Computed values

compound	symmetry	case	theory	remark	result	experimental value
Zn3WN4	Pmn21	-1.2% biaxial strain in the (100) plane	DFT-PBEsol	-	atomic volume 12 Å³ per atom	-
Na4Br3Cl	Pm-3m	+2% biaxial strain in the (001) plane	DFT-r2SCAN	-	electron effective mass 0.35 m_0	-
WMoPb2O8	I-4	-2% [110] uniaxial strain	PET-OMat-S (machine-learned potential)	-	energy relative to the unstrained structure 1.694 meV per atom; uniaxial stress σ (positive in tension) -1.762 GPa	-
HgBa2B2O6	R-3m	-	PBE+D3(BJ)	doubtful: it includes the strain energy of another functional's geometry	formation enthalpy -2.3 eV/atom	-
Cd2Cs2Br3F3	R-3m	-	DFT-PBEsol	-	frequency of the lowest Γ-point optical mode (negative values denote imaginary frequencies) -44.11 1/cm	-
Pb3SeTe2	P-3m1	under an applied pressure of 3 GPa	optB88-vdW	-	atomic volume 31 Å³ per atom	-
NiN6H12O4	C2/m	+3.6% [010] uniaxial strain	HSE03	-	net magnetization 0.1 μB per atom	-
NiPtCoFe5	P4/mmm	-	DFT-PBEsol	-	atomic volume 12 Å³ per atom	-
HfSTe	-	free-standing 2D crystal	HSE06@PBE	doubtful	CBM depth below vacuum 4.9 eV	-
TiO2(B)	C2/m	at 2 GPa	GFN1-xTB (tight binding)	without LO-TO splitting	top zone-centre optical mode 758 1/cm	TiO2 (C2/m): highest zone-centre phonon 857 cm⁻¹ (nanostructure, Raman spectroscopy)
B1 CrN	-	-1% [111] uniaxial strain	DFT-r2SCAN	not the ground state; doubtful: the average over energy may be far from the value at the Fermi level itself, and can even change the other way	N(E) within ~0.2 eV of EF 0.380 states/eV per atom	-
HfO2	Pa-3	-	DFT-r2SCAN	-	calculated band gap Eg 4.4 eV	HfO2 (phase not stated): band gap 5.6 eV (approximate, gate dielectric)